{"compound": "MoNi3", "space_group": "R-3m", "method": "DFT (PBEsol)", "vL (polycrystal) [km s⁻¹]": 5.701, "transverse wave speed cT in a polycrystalline solid [km s⁻¹]": 2.558, "ΘD (elastic) [K]": 377.5}
{"compound": "orthorhombic lithium cyanide (LiCN)", "space_group": "Pnma, orthorhombic", "system": "+2.4% shear strain between [001] and [010]", "method": "PET-MAD-S 1.6 (machine-learned potential)", "strain energy per atom [meV atom⁻¹]": 0.074, "shear component of the stress tensor [GPa]": 0.038}
{"compound": "C4H4N2O3", "space_group": "P-1", "system": "at 6 GPa", "method": "HSE06+D3", "computed electronic band gap [eV]": 3.40}
{"compound": "BaCrF6", "space_group": "R-3m", "system": "spins alternating (10-10) planes", "method": "r2SCAN meta-GGA", "ρ [g/cm^3]": 4.551, "average nearest-neighbour interatomic distance [Å]": 1.950}
{"compound": "trigonal Ge₅S₃Se₆Te", "space_group": "P3m1, trigonal", "method": "N12", "computed electronic band gap [eV]": 0.00}
{"compound": "orthorhombic C₄H₁₀N₂O₄", "space_group": "P2₁2₁2₁, orthorhombic", "system": "at 4 GPa", "measured": "C4H10N2O4 (P212121) at ambient pressure: optical gap 5.1 eV (single crystal, UV-vis absorbance and diffuse reflectance edge)", "method": "DD-r2SCANH", "computed minimum direct band gap [eV]": 8.968}
{"compound": "tetragonal ZnAu₃V₂", "space_group": "P4/mmm, tetragonal", "method": "PET-OMat-S (machine-learned potential)", "remark": "not the ground state", "bulk elastic modulus [GPa]": 125}
{"compound": "TaCrAl6", "space_group": "P4/mmm", "method": "PET-OMat-S (machine-learned potential)", "remark": "without LO-TO splitting", "highest-frequency Γ mode without LO–TO splitting [cm^-1]": 371}
{"compound": "Zr2GaB", "space_group": "R-3m", "system": "-1% biaxial strain in the (11-20) plane", "method": "r2SCAN meta-GGA", "mean atomic volume [Å3/atom]": 17.5}
{"compound": "cubic CdCu₄Hf", "space_group": "F-43m, cubic", "method": "MACE-MPA-0 (machine-learned potential)", "vL (polycrystal) [km s⁻¹]": 4.332, "transverse wave speed cT in a polycrystalline solid [km s⁻¹]": 2.254, "ΘD (elastic) [K]": 308.1}
{"compound": "monoclinic Ir₂Ti₄Si₃Ge", "space_group": "Cm, monoclinic", "method": "r2SCAN+SOC", "remark": "doubtful: it includes the strain energy of another functional's geometry", "E_form [eV per atom]": -0.89}
{"compound": "tetragonal SnAg₂CaSe₄", "space_group": "I-42m, tetragonal", "method": "PET-OMAD-S (machine-learned potential)", "single-crystal elastic constant C11 [GPa]": 51.91, "single-crystal elastic constant C12 [GPa]": 56.93, "single-crystal elastic constant C13 [GPa]": 40.29, "single-crystal elastic constant C33 [GPa]": 35.56, "single-crystal elastic constant C44 [GPa]": 10.74}
{"compound": "LiCd2GaTe4", "space_group": "I-42m", "method": "vdW-DF-C09", "computed electronic band gap [eV]": 1.24}
{"compound": "tetragonal AlCuCo₂", "space_group": "P4/mmm, tetragonal", "method": "DFT (PBEsol)", "density of states N(E) averaged over approximately EF ± 0.2 eV [states/eV per atom]": 0.802, "mean carrier speed at the Fermi energy [10⁵ m/s]": 2.229, "DOS spin polarization near EF [%]": -64.43, "Hill shear modulus [GPa]": 94.49, "isotropic Young's modulus in the Voigt–Reuss–Hill (VRH) scheme [GPa]": 244.5, "single-crystal elastic constant C11 [GPa]": 378.6}
{"compound": "rock-salt ZnO", "space_group": "Fm-3m", "system": "-0.5% uniaxial strain along [111]", "measured": "unstrained ZnO (P63mc): band gap 3.44 eV", "method": "HSE06 hybrid DFT", "computed electronic band gap [eV]": 2.72}
{"compound": "Co2PtNi2Al5", "space_group": "P4/mmm", "method": "mBEEF", "remark": "doubtful: it includes the strain energy of another functional's geometry", "ΔE relative to the P4mm ordered structure (9% unlike pairs) [meV atom⁻¹]": -0.393}
{"compound": "triclinic C₂₆H₁₇F₂NO₄", "space_group": "P-1, triclinic", "system": "at 6 GPa", "method": "HSE06+D3(BJ)", "remark": "doubtful: the cell isn't fully relaxed", "computed minimum direct band gap [eV]": 3.531}
{"compound": "rhombohedral Zn₂Mn₃Y₃N₂", "space_group": "R-3m, rhombohedral", "method": "DFT (PBEsol)", "net spin moment [μB/atom]": 0.89}
{"compound": "orthorhombic GaIn₅P₅As", "space_group": "Pmm2, orthorhombic", "method": "SCAN+rVV10", "computed minimum direct band gap [eV]": 0.750}
{"compound": "orthorhombic NiBa₄", "space_group": "Fdd2, orthorhombic", "method": "GAM", "mean atomic volume [Å3/atom]": 54.7}
{"compound": "rhombohedral MgGaInO₄", "space_group": "R3m, rhombohedral", "system": "-0.8% biaxial strain in the (0001) plane", "method": "DFT-LDA", "remark": "doubtful", "directionally averaged hole effective mass (harmonic mean) [mₑ]": 2.696}
{"compound": "hexagonal SnTi₄C₂Se", "space_group": "P-6m2, hexagonal", "system": "at 10 GPa", "method": "PBEsol+DMFT", "maximum long-time d-shell magnetic moment in the paramagnetic phase [μB]": 0.059, "largest instantaneous d-shell moment m_inst [μB]": 1.575, "quasi-particle mass in units of the bare band mass": 1.110}
{"compound": "tetragonal HgLiCsTe₂", "space_group": "I-4m2, tetragonal", "method": "DFT-LDA", "remark": "doubtful", "average electronic part of the relative permittivity": 8.051, "directionally averaged long-wavelength refractive index": 2.837}
{"compound": "tetragonal FeNaCs₂ClF₅", "space_group": "I4mm, tetragonal", "method": "r2SCAN meta-GGA", "E_form [eV per atom]": -2.71}
{"compound": "orthorhombic OsMn₅", "space_group": "Amm2, orthorhombic", "method": "MACE-MPA-0 (machine-learned potential)", "E_form [eV per atom]": -0.05}
{"compound": "tetragonal K₃SiBr₇", "space_group": "P4/mbm, tetragonal", "method": "r2SCAN meta-GGA", "mean atomic volume [Å3/atom]": 32.8}
{"compound": "tetragonal GaAuS₂", "space_group": "P4₂/m, tetragonal", "system": "on the lattice of AuAlS2", "method": "r2SCAN meta-GGA", "single-crystal elastic constant C33 [GPa]": 70.36, "single-crystal elastic constant C44 [GPa]": 6.88, "ν (Hill average)": 0.279, "vL (polycrystal) [km s⁻¹]": 2.221, "transverse wave speed cT in a polycrystalline solid [km s⁻¹]": 1.229, "ΘD (elastic) [K]": 136.3}
{"compound": "tetragonal AlNi₂Pd₂", "space_group": "I4/mmm, tetragonal", "method": "SCAN", "density of states N(E) averaged over approximately EF ± 0.2 eV [states/eV per atom]": 0.620, "DOS spin polarization near EF [%]": -50.83, "largest on-site spin moment [μB]": 0.725}
{"compound": "tetragonal Ni₃Sn", "space_group": "I4/mmm, tetragonal", "measured": "Ni3Sn (P63/mmc): formation enthalpy -93.8 kJ/mol", "method": "r2SCAN meta-GGA", "E_form [eV per atom]": -0.10}
{"compound": "hexagonal SnNaSb", "space_group": "P6₃mc, hexagonal", "method": "HSE06 hybrid DFT", "computed minimum direct band gap [eV]": 0.621}
{"compound": "orthorhombic Al₂SnO₄", "space_group": "Cmcm, orthorhombic", "method": "HSE06 hybrid DFT", "computed electronic band gap [eV]": 2.48}
{"compound": "VHf3S4Te4", "space_group": "P3m1", "system": "+3.6% shear strain between [11-20] and [0001]", "method": "r2SCAN+rVV10", "shear component of the stress tensor [GPa]": 0.226}